Computed values

In experiments on Ag2Se (P212121), the band gap is 0.07 eV (approximate). We ran HSE06 on silver selenide [No. 62] and found that its calculated band gap is 0.3 eV.

We ran r²SCAN on a neutral O vacancy in CdSnO3 [Pnma] and found that its change of the net moment by a vacancy is 0.00 μB.

When K2S5 [P212121] is calculated with r²SCAN+rVV10, the net moment is 0.0 μB/atom.

We ran r²SCAN on EuBaF5 [No. 15] and found that its volume is 16 Å³/atom.

When HfZr8Nb7C16 [P-1] is calculated with r²SCAN, the shear modulus is 197 GPa and the Young's modulus is 475 GPa.

We ran r²SCAN on Ti2GeN [No. 194] and found that its surface energy of the lowest termination of the easiest face at the N-rich limit is 1.47 J/m² and its work function of the lowest termination of the easiest face at the N-rich limit is 3.57 eV.

Experiment gives ZnGa2O4 (Fd-3m) a density of 6.15 g/cm³. We ran r²SCAN+U+rVV10 on zinc gallate spinel (nonmagnetic calculation) and found that its density is 6.23 g/cm³.

We ran r²SCAN+rVV10 on HfPb2F8 (201) [No. 12] and found that its surface energy is 0.4 J/m2.

When NdO2H2Br [No. 11] is calculated with r²SCAN, the energy of formation is -2.2 eV/atom.

We ran r²SCAN on Ag12Ba (100) [No. 139] and found that its adsorption energy of whole H2O in r2SCAN is -0.68 eV.

We ran r²SCAN on Zr3Mg [No. 221] and found that its surface energy of the lowest termination of the easiest face is 0.74 J/m² and its work function of the lowest termination of the easiest face is 3.01 eV.

When a Vac_Ni^{×} center in nickel orthosilicate [No. 227] (nickel-rich environment) is calculated with r²SCAN+U, the defect formation energy is 4.7 eV.

We ran r²SCAN on interstitial Co in Ni2GeSi [P21/m] and found that its change of the cell's net moment with one Co atom added is 0.00 μB.

We ran r²SCAN on AlFeV6 [No. 200] and found that its largest atomic moment is 1.80 μB, its magnetisation is 0.07 T, its size of the spin polarisation at Fermi level is 3 % and its lead of parallel spins over the best other order is 44 meV per magnetic atom.

When Sn2Tl2S3 [No. 15] is calculated with r²SCAN+rVV10, the volume is 27 Å³/atom.

We ran HSE06 on In2ZnGeN4 [No. 7] and found that its calculated least direct gap is 1.65 eV and its calculated band gap with spin-orbit coupling is 1.65 eV.

We ran r²SCANh on Al8Ga7Ag16SbS32 [No. 82] and found that its calculated band gap is 1.9 eV.

We ran r²SCAN+rVV10 on Ga2SiS (101) [No. 122] and found that its surface energy is 0.9 J/m2.

In the lab, Na2MoO4 (Fd-3m) shows a volume of 13.50 Å³/atom (298 K, diffraction). We ran HSE06 on alpha-sodium molybdate and found that its volume is 14 Å³/atom.

When cyanogen (001) [No. 61] is calculated with the study of adsorption in HSE06+D4 (starting from r²SCAN+rVV10's structures), the adsorption energy of CO by HSE06+D4 is -0.11 eV.

We ran r²SCAN on Mn2LaPN (112) [No. 63] (remark: on (112), next to La and Mn) and found that its energy of H2's fragments side by side in r2SCAN is -0.73 eV.

We ran r²SCAN on a Co_i center in IrGe4 [No. 152] and found that its binding energy of one added Co atom is -0.94 eV, its volume that one added Co atom takes up is 8.9 Å³ and its change of the cell's net moment with one Co atom added is 0.00 μB.

When a Vac_N^{×} center in Ti4YN6 [No. 63] (nitrogen-rich environment) is calculated with r²SCAN, the defect formation energy is 2.7 eV.

We ran r²SCAN on lithium zinc silicate [No. 31] (nonmagnetic calculation) and found that its energy of formation is -2.5 eV/atom.